compound & symmetry & system & method & result & experiment \\
\hline
Hf2Au & I4/mmm, tetragonal & - & revTPSS & volume 20 A^3/atom & volume 20.19 Å³/atom (diffraction) \\
smithsonite (zinc carbonate) & - & - & LAK & shear modulus (isotropic average) 58.2 GPa; Young's modulus of a randomly oriented polycrystal 153 GPa; Poisson coefficient ν in the isotropic approximation 0.316; stiffness matrix element C11 265 GPa; stiffness matrix element C12 120 GPa; stiffness matrix element C13 86.5 GPa & - \\
pyrochlore yttrium dititanate & - & - & optB86b-vdW & shear modulus (isotropic average) 105 GPa; Young's modulus of a randomly oriented polycrystal 267 GPa; Poisson coefficient ν in the isotropic approximation 0.272; stiffness matrix element C11 345 GPa; stiffness matrix element C12 120 GPa; stiffness matrix element C13 120 GPa & C11 329.5 GPa (single crystal, resonant ultrasound spectroscopy) \\
cubic yttrium oxide & Ia-3, cubic & - & B3LYP & bulk modulus K 143 GPa & bulk modulus 143 GPa \\
rhombohedral cesium germanium iodide & - & - & HSE06+D3 & calculated bandgap 0.9 eV & band gap 1.6 eV \\
NbSe3 & P21/m & - & optB88-vdW & formation energy from the elements -0.7 eV atom⁻¹ & - \\
cubic Laves phase yttrium dialuminide & - & - & PET-OMATPES (a learned potential that was trained on r²SCAN), at its own relaxed structure and not DFT's & formation energy from the elements -0.6 eV atom⁻¹ & formation enthalpy -151 kJ/mol (298 K) \\
B2 ScPd & - & - & BLYP & formation energy from the elements -1.0 eV atom⁻¹ & formation enthalpy -178 kJ/mol, or -0.925 eV per atom (give or take 0.023, by direct synthesis calorimetry) \\
Ca2Ge (dicalcium germanide) & Pnma, orthorhombic & - & r²SCAN0 & calculated bandgap 1.5 eV & - \\
TiOCl & Pmmn & - & rev-vdW-DF2 & calculated bandgap 0.0 eV & band gap 2.0 eV (orthorhombic FeOCl type, optical spectroscopy) \\
KEuPSe4 & P21/m, monoclinic & - & PBE0 & net magnetic moment μ 1.0 μB per atom & - \\
NaAsSe2 & Pbca & - & BEEF-vdW & volume 28 A^3/atom & volume 26.13 Å³/atom (diffraction) \\
KSbSe2 & P-1, triclinic & at the r2SCAN+rVV10 geometry & G0W0 from r²SCAN, plus r²SCAN's shift by spin-orbit coupling & calculated bandgap 2.4 eV & - \\
K2Te & Fm-3m & - & optB88-vdW & volume 45 A^3/atom & volume 45.15 Å³/atom (diffraction) \\
pyrite-type nickel disulfide & Pa-3, cubic & - & LDA & Ni spin moment 0.00 μ_B & ordered moment 1.2 μB (for Ni, at 1.5 K, by neutron diffraction, on a powder) \\
zinc aluminate spinel & - & - & r2SCAN & volume 9 A^3/atom & volume 9.44 Å³/atom (diffraction) \\